DFT results

Q: What does DFT (r2SCAN) give for Pd₂NiGa [Fmmm, No. 69]?
A: The maximum spin moment within an atomic sphere is 0.58 Bohr magnetons.

Q: What does DFT (r2SCAN) give for CsCl-type GdAg?
A: The maximum spin moment within an atomic sphere is 7.26 Bohr magnetons.

Task: estimate the r2SCAN+rVV10 result for MnSb₃ [Im3̄, No. 204].
Answer: maximum spin moment within an atomic sphere 3.68 Bohr magnetons and min E(other magnetic orders) − min E(altermagnetic orders) -25 meV per magnetic atom

Task: estimate the DFT (r2SCAN) result for MnAu₃Zn₄ [C2/m, No. 12].
Answer: maximum spin moment within an atomic sphere 3.96 Bohr magnetons

Q: What does DFT (r2SCAN) give for CrPdAl₂ [P4/mmm, No. 123]?
A: The maximum spin moment within an atomic sphere is 3.18 Bohr magnetons.

Task: estimate the r2SCAN+rVV10 result for Cs7Fe4Te8 [Cc].
Answer: maximum spin moment within an atomic sphere 3.30 Bohr magnetons, mean spin-splitting energy over the uppermost 1 eV of the occupied bands 0.010 eV, mean spin-splitting energy over the first 1 eV of the unoccupied bands 0.007 eV and min E(other magnetic orders) − min E(altermagnetic orders) 0.2 meV per magnetic atom

Task: estimate the r2SCAN+U result for CrVO4-type TiPO₄.
Answer: maximum spin moment within an atomic sphere 0.70 Bohr magnetons, mean spin-splitting energy over the uppermost 1 eV of the occupied bands 0.001 eV, mean spin-splitting energy over the first 1 eV of the unoccupied bands 0.006 eV and min E(other magnetic orders) − min E(altermagnetic orders) -0.5 meV per magnetic atom

Task: estimate the DFT (r2SCAN) result for Nb₄FeGe [P4/mcc, No. 124].
Answer: maximum spin moment within an atomic sphere 1.72 Bohr magnetons

Q: What does DFT (r2SCAN) give for FeSbTe [Pmn21]?
A: The maximum spin moment within an atomic sphere is 1.51 Bohr magnetons, the mean spin-splitting energy over the uppermost 1 eV of the occupied bands is 0.062 eV, the mean spin-splitting energy over the first 1 eV of the unoccupied bands is 0.074 eV, the maximum current spin polarization is 15 % and the min E(other magnetic orders) − min E(altermagnetic orders) is 16 meV per magnetic atom.

Q: What does r2SCAN+U give for Rb₂NpI₂Cl₄ [I4/mmm, No. 139]?
A: The maximum spin moment within an atomic sphere is 2.90 Bohr magnetons.

Task: estimate the DFT (r2SCAN) result for MgWPt₆ [P4/mmm, No. 123].
Answer: maximum spin moment within an atomic sphere 0.10 Bohr magnetons

Task: estimate the DFT (r2SCAN) result for Sr₄AlRuO₈ [Cmmm, No. 65].
Answer: maximum spin moment within an atomic sphere 1.48 Bohr magnetons

Task: estimate the r2SCAN+U result for Na₄Ni₃Sb₂O₁₀ [C2/m, No. 12].
Answer: maximum spin moment within an atomic sphere 1.69 Bohr magnetons

Q: What does r2SCAN+U give for 2H delafossite CuCrO₂?
A: The maximum spin moment within an atomic sphere is 2.44 Bohr magnetons and the min E(other magnetic orders) − min E(altermagnetic orders) is -1.1 meV per magnetic atom.
Experiment gives CuCrO2 (R-3m) an ordered moment of 2.8 μB (for Cr, give or take 0.2, the largest moment of an elliptical helix, at 5 K, by neutron diffraction, on a single crystal).

Q: What does DFT (r2SCAN) give for CrPd₁₂Sb₃ [P4/mmm, No. 123]?
A: The maximum spin moment within an atomic sphere is 3.59 Bohr magnetons.

Task: estimate the DFT (r2SCAN) result for PuPt₅ [P6/mmm, No. 191].
Answer: maximum spin moment within an atomic sphere 4.85 Bohr magnetons

Q: What does DFT (r2SCAN) give for MnZn5 [Cmmm]?
A: The maximum spin moment within an atomic sphere is 3.57 Bohr magnetons.

Q: What does DFT (r2SCAN) give for Ti₄Pt₂In₅ [P2/m, No. 10]?
A: The maximum spin moment within an atomic sphere is 0.60 Bohr magnetons.

Q: What does r2SCAN+U give for CaCoF₅ [P2₁/c, No. 14]?
A: The maximum spin moment within an atomic sphere is 3.11 Bohr magnetons and the min E(other magnetic orders) − min E(altermagnetic orders) is -0.5 meV per magnetic atom.

Task: estimate the DFT (r2SCAN) result for Cu₃OF₅ [P1̄, No. 2].
Answer: maximum spin moment within an atomic sphere 1.04 Bohr magnetons

Task: estimate the r2SCAN+rVV10 result for C₁₈H₁₂MnN₂O₄ [P1̄, No. 2].
Answer: maximum spin moment within an atomic sphere 4.07 Bohr magnetons

Task: estimate the r2SCAN+U result for RaMnF4 [Cmc21].
Answer: maximum spin moment within an atomic sphere 4.20 Bohr magnetons and min E(other magnetic orders) − min E(altermagnetic orders) -8.7 meV per magnetic atom

Task: estimate the r2SCAN+U result for MgMn₃TiO₈ [Cm, No. 8].
Answer: maximum spin moment within an atomic sphere 3.31 Bohr magnetons

Task: estimate the r2SCAN+rVV10 result for C₁₀H₁₄MnO₉ [P1̄, No. 2].
Answer: maximum spin moment within an atomic sphere 4.22 Bohr magnetons